Computed values

r2SCAN meta-GGA predicts that BaSF (Cmce, #64) has a net magnetization of 0.00 μ_B/atom.
r2SCAN meta-GGA gives LuPt2Si2 (I4/mmm, #139) an atomic volume of 16.7 Å^3/atom. In the lab, LuPt2Si2 (I4/mmm) shows a volume of 16.67 Å³/atom (diffraction).
r2SCAN meta-GGA gives Li2EuGeS4 (I-42m) an atomic volume of 20.6 Å^3/atom.
GGA-PBE gives LaBi(BO3)2 (P21, #4) a net magnetization of 0.00 μ_B/atom.
r2SCAN+rVV10 gives KNbI3 (C2/m, #12) a mass per unit volume of 5.01 g cm⁻³, an E_hull (compound itself excluded from the hull) of 119 meV per atom and a crystal binding energy relative to isolated atoms of 3.33 eV per atom.
GGA-PBEsol gives MgMn2B2 (Cmmm, #65) a ΔHf of -0.31 eV per atom.
GGA-PBE predicts that Ti2MoB6 (P6/mmm, #191) has a mass per unit volume of 5.50 g cm⁻³, an E_hull (compound itself excluded from the hull) of 38 meV per atom, a crystal binding energy relative to isolated atoms of 6.86 eV per atom and a density of states at the Fermi level of 0.25 per eV per atom.
r2SCAN meta-GGA predicts that NaCu3O4 (Pm-3n, #223) (remark: the magnetic order is undecided) has a max. atomic moment of 0.27 Bohr magnetons, a μ_0M_s of 0.00 T, a magnitude of the spin polarization at the Fermi level of 0.0 % and an energy of the lowest non-ferromagnetic order relative to the ferromagnetic state of -2 meV per magnetic atom.